DFT results

According to MACE-MPA-0+D3(BJ) (machine-learned potential), Mg2SnSiN4 (C2) (at 16 GPa) has a volume of 11.2 Å³/atom.

According to LDA, Al3GaO6 (R3) has a volume of 8.6 Å³/atom.

According to r2SCAN, SrZnSn2O6 (P4/mmm) has a volume of 13.0 Å³/atom.

According to PBEsol, V6GeAl (Pm-3) has a volume of 13.3 Å³/atom.

According to PBE, Ba2SnPbO6 (P4/mmm) has a volume of 15.5 Å³/atom.

At the PBE level, Ta2TiSi6 (C222) shows a volume of 14.5 Å³/atom.

At the EAM (force field) level, hcp Re (P63/mmc) (-0.8% uniaxial strain along [1-100]) shows a volume of 14.7 Å³/atom. Measurements on unstrained Re (P63/mmc) find a volume of 14.71 Å³/atom (diffraction).

According to RPBE, rock-salt NaBr (at 6 GPa) has a volume of 23.7 Å³/atom. As measured, NaBr (Fm-3m) at ambient pressure has a volume of 26.64 Å³/atom (diffraction).

According to MACE-MPA-0 (machine-learned potential), Ge2In2STe4 (Cm) has a volume of 30.8 Å³/atom.

According to PBE+D3(BJ), Hf3ZrS8 (C2/m) (+0.8% uniaxial strain along [001]) has a volume of 21.8 Å³/atom.

At the PET-OMAD-S+D3(BJ) (machine-learned potential) level, CdSiBi2 (I-42d) shows a volume of 31.7 Å³/atom.

According to PBE, NbMo5N6 (P-3m1) has a volume of 10.2 Å³/atom.

At the r2SCAN level, BaSnO2S (P4/mmm) (at 8 GPa) shows a volume of 16.8 Å³/atom.

At the PBEsol level, Pb2ZrRuO6 (Fm-3m) shows a volume of 13.1 Å³/atom.

At the PBE level, BaCo2Bi2O (P4/mmm) (-0.75% biaxial strain in the (001) plane) shows a volume of 22.5 Å³/atom.

According to PBE, NaCuO2 (Cmc21) has a volume of 12.5 Å³/atom. As measured, NaCuO2 (C2/m) has a volume of 11.45 Å³/atom (diffraction).